Calculated properties

| formula | symmetry | case | method | remark | VBM depth below vacuum [eV] | observed |
|---|---|---|---|---|---|---|
| MgTe | F-43m | (110) surface, ending in MgTe over MgTe, from the bulk band edges | r2SCAN+rVV10 | - | 6.1 | - |
| orthorhombic BaAl$_2$Si$_3$O$_4$N$_4$ (1 1 0) | Cmc2$_1$ | top layer Ba, then N, from the bulk band edges | DFT (r2SCAN) | - | 4.8 | - |
| 15R-silicon carbide (11$\bar{2}$0) | R3m | top layer SiC, then SiC, from the bulk band edges | DFT (r2SCAN) | - | 6.1 | SiC (phase not stated): ionisation energy = 6.46 eV (p-type; sum of electron affinity and band gap) |
| Ba(BF4)2 | C2/m | (001) surface, ending in 2 F over B, from the bulk band edges | DFT (r2SCAN) | - | 10.3 | - |
| orthorhombic Ba$_5$In$_4$Te$_4$S$_7$ (0 1 0) | Imm2 | top layer Te, then In, from the bulk band edges | hybrid DFT (HSE06) | - | 5.7 | - |
| hexagonal lead selenide (PbSe) | P6$_3$mc | (10$\bar{1}$0) facet, top layer Se, then 2 Pb, from the bulk band edges | r2SCAN+rVV10 | - | 4.7 | - |
| triclinic ordered Hf$_{0.875}$Zr$_{0.125}$O$_2$ (0 0 1) | P$\bar{1}$ | top layer 2 O, then 2 Hf, 2 O, 2 O, 2 Hf, 2 O, 2 O and HfZr, from the bulk band edges | DFT (r2SCAN) | - | 6.9 | - |
| orthorhombic Gd$_3$MoO$_7$ (0 1 1) | P2$_1$2$_1$2$_1$ | top layer a half layer of O, then 2 O, O, 3 O, 2 Gd, Gd$_2$Mo$_2$, 2 Gd, 3 O, O, 2 O, 2 O and O, from the bulk band edges | r2SCAN+U | - | 5.3 | - |
| tetragonal LiNbWO$_6$ (1 1 0) | P$\bar{4}$2$_1$m | top layer O, then 2 O, from the bulk band edges | hybrid DFT (HSE06) | - | 8.5 | - |
| rhombohedral KScO$_2$ (0001) | R$\bar{3}$m | top layer a half layer of K, then O, from the bulk band edges | DFT (r2SCAN) | The ionisation energy lies outside the usual range, so it may be wrong; The electron affinity lies outside the usual range, so it may be wrong | 1.1 | - |
| trigonal CaZn$_2$P$_2$ (10$\bar{1}$2) | P$\bar{3}$m1 | top layer P, then Zn, from the bulk band edges | DFT (r2SCAN) | - | 4.5 | CaZn2P2 (P-3m1): ionisation energy = 5 eV (powder, photoelectron yield spectroscopy) |
| triclinic Y$_2$V$_2$O$_7$ (0 1 0) | P$\bar{1}$ | top layer O, then YO, from the bulk band edges | r2SCAN+U | - | 3.8 | - |
| orthorhombic mercury(II) iodide nitrate (Hg(NO$_3$)I) | Pnma | (0 1 3) facet, top layer a half layer of I, then a half layer of O, a half layer of O, a half layer of N, a half layer of O, a half layer of Hg, a half layer of Hg, a half layer of O, a half layer of N, a half layer of O, a half layer of O, a half layer of I and I, from the bulk band edges | hybrid DFT (HSE06) | - | 7.8 | - |
| alpha-Zr$_2$N$_2$S (10$\bar{1}$0) | - | top layer a half layer of S, then ZrN, from the bulk band edges | hybrid DFT (HSE06) | - | 6.1 | - |
| monoclinic antimony triselenide (Sb$_2$Se$_3$) | P2$_1$/c | (0 2 1) facet, top layer 2 Se, then Sb, from the bulk band edges | r2SCAN+rVV10 | - | 5.8 | Sb2Se3 (orthorhombic, Pbnm setting, Pnma): ionisation energy = 5.13 eV ((100) face, XPS valence band edge and secondary electron cut-off) |
| tetragonal Ba$_3$Si$_4$ (1 0 0) | P4$_2$/mnm | top layer a half layer of Ba, then Si, from the bulk band edges | DFT (r2SCAN) | The ionisation energy lies outside the usual range, so it may be wrong | 1.7 | - |
| orthorhombic Ba$_3$InP$_3$ (1 0 1) | Pnma | top layer Ba (out of Ba$_2$P), then BaP (out of Ba$_2$P) and P, from the bulk band edges | hybrid DFT (HSE06) | - | 2.6 | - |
| Ba2CaWO6 | I4/m | (110) surface, ending in half a plane of Ba over O, from the bulk band edges | hybrid DFT (HSE06) | - | 4.9 | - |
| MnSnGeO6 | P42nm | (110) surface, ending in 2 O over O, from the bulk band edges | r2SCAN+U | - | 7.3 | - |
| tetragonal Mg$_2$CdZn$_2$Te$_5$ (0 0 1) | I$\bar{4}$m2 | top layer a half layer of Cd, then Te, from the bulk band edges | hybrid DFT (HSE06) | - | 5.5 | - |
| γ-copper molybdate (0 1 0) | - | top layer O, then MoO, Cu, O, O and O, from the bulk band edges | hybrid DFT (HSE06) | - | 8.3 | - |
| monoclinic La$_2$Si$_3$O$_9$ (0 0 1) | C2/m | top layer a half layer of O, then 2 O and Si, from the bulk band edges | hybrid DFT (HSE06) | - | 7.8 | - |
| Cs2V5O13 | I4mm | (101) surface, ending in half a plane of O over O, from the bulk band edges | r2SCAN+U | - | 5.6 | - |
| RbGd2CuS4 | Cmcm | (001) surface, ending in half a plane of RbCuS over S, from the bulk band edges | DFT (r2SCAN) | - | 4.4 | - |